Computed values

Task: estimate the DFT-PBEsol result for a neutral vacant C site (next to 3 Mo and 3 Ti) in Ti2Mo2C3 (space group R-3m, #166) (28-atom cell).
Answer: density of states within about 0.4 eV of the Fermi energy 0.410 states/eV per atom

Task: estimate the DFT-r2SCAN result for Li2MgSnS4 (space group Pc, #7).
Answer: calculated bandgap 3.08 eV

Task: estimate the DFT-r2SCAN result for a neutral interstitial C atom in VCr3 (space group Cmcm, #63) (32-atom cell).
Answer: density of states within about 0.4 eV of the Fermi energy 0.590 states/eV per atom

Task: estimate the DFT-r2SCAN result for MoW5Al8 (space group Cmmm, #65).
Answer: average distance between Mo and its 14 nearest neighbours 2.881 angstrom

Task: estimate the DFT-PBEsol result for Sc substituting for Y in Y2Pt3AlSi4 (space group P-4m2) (1 in 8).
Answer: density of states within about 0.4 eV of the Fermi energy 0.283 states/eV per atom

Q: What does DFT-PBEsol give for A15 W3Si?
A: The Poisson's ratio (Voigt–Reuss–Hill average) is 0.284, the longitudinal acoustic velocity (polycrystalline average) is 5.506 km s⁻¹, the transverse wave speed cT in a polycrystalline solid is 3.024 km s⁻¹ and the Debye temperature from elastic constants is 409.7 K.

Task: estimate the PBEsol+SOC result for an Ag atom occupying an In lattice site in CdIn2O4 (space group I4_1/amd, #141) (1 in 8).
Answer: cell spin magnetic moment 1.994 μB, largest local spin magnetic moment μ_spin 0.667 μB and maximum magnitude of the site-projected orbital moment 0.099 μB

Task: estimate the DFT-PBEsol result for the (100) surface of Ir3Co (space group Imm2) (4.0 Å film).
Answer: density of states within about 0.2 eV of the Fermi energy 1.774 states/eV per atom, spin polarization ratio near the Fermi energy -16.62 % and largest local spin magnetic moment μ_spin 1.863 μB

Q: What does DFT (LDA) give for an Y5IrZn4(110) slab (space group P4/mmm, #123) (4.9 Å film)?
A: The electron work function is 2.81 eV.

As measured, CuCNS (P63mc) has a band gap of 3.6 eV.
Q: What does WC give for CuCNS (space group P6_3mc, #186)?
A: The calculated widest DOS gap near the Fermi level EF is 2.257 eV and the calculated gap between the highest occupied and lowest unoccupied levels is 2.257 eV.

Q: What does DFT-HSE06 give for Y6Ta12ON23 (space group Cm)?
A: The density of states within about 0.4 eV of the Fermi energy is 0.137 states/eV per atom.

Task: estimate the DFT-r2SCAN result for an Ir4Cu(101) slab (space group I4/m, #87) (6.4 Å film).
Answer: electron work function 4.88 eV

Task: estimate the HSEsol+SOC result for a wurtzite-derived CdGeN2(010) slab (6.9 Å film).
Answer: calculated minimum direct energy gap 2.393 eV

Task: estimate the DFT-r2SCAN result for a Sb atom occupying a Sn lattice site (site 1 of 3) in CdSn5Te6 (space group C2/m, #12) (1 in 15).
Answer: lattice parameter along the a axis 7.763 angstrom, b-axis lattice constant 13.37 angstrom, cell length c 7.743 angstrom, average bond length at the dopant site (6 nearest neighbors) 3.140 angstrom and change in cell volume per atom 0.026 %

Task: estimate the MACE-MPA-0 (machine-learned potential) result for a neutral vacant N site (site 1 of 2) in Hf8Al2C3N3 (space group P-3m1, #164) (48-atom cell, from the pure elements).
Answer: formation enthalpy 3.27 eV

Q: What does DFT-HSE06 give for the (101) surface of Ta2VMo3 (space group P4/mmm) (11.9 Å film)?
A: The density of states within about 0.2 eV of the Fermi energy is 0.703 states/eV per atom.